First-principles data

We ran HSE06 hybrid DFT on FeCoSn4 [I422] (remark: doubtful) and found that its V/N is 20 A^3/atom.
When Ir2Co4AlGa5 [I4/mmm] is calculated with HSE03 (remark: doubtful), the V/N is 13 A^3/atom.
When NbRh [P4/mmm] is calculated with HSE06 hybrid DFT, the V/N is 15 A^3/atom. In experiments on it, the volume is 15.38 Å³/atom (diffraction).
When ZrAu2Al [Fm-3m] is calculated with SCAN, the V/N is 18 A^3/atom.
When cerium oxyselenide [P-3m1] is calculated with r2SCAN meta-GGA (remark: doubtful: the cell isn't fully relaxed), the V/N is 20 A^3/atom.
When In2TlAl2Sb5 [Imm2] (at 6 GPa) is calculated with PET-OMat-S (machine-learned potential), the V/N is 31 A^3/atom.
We ran MACE-MPA-0 (machine-learned potential) on Hf3TaPd2Si4 [Cm] and found that its V/N is 16 A^3/atom.
We ran MS1 on CaRuIrSi2 [I-4m2] and found that its V/N is 17 A^3/atom.
We ran N12 on InAlSb2 [P3m1] (-2.25% biaxial strain in the (0001) plane) and found that its V/N is 30 A^3/atom.
We ran r2SCAN meta-GGA on AgCu5 [P4/mmm] (-1.5% uniaxial strain along [110]) and found that its V/N is 12 A^3/atom.
We ran r2SCAN meta-GGA on BaZn2P2 [Fmmm] and found that its V/N is 21 A^3/atom. Experiment gives BaZn2P2 (I4/mmm) a volume of 21.37 Å³/atom (diffraction).
When BaCa5Si2O2 [Imm2] is calculated with PET-OMAD-S (machine-learned potential), the V/N is 22 A^3/atom.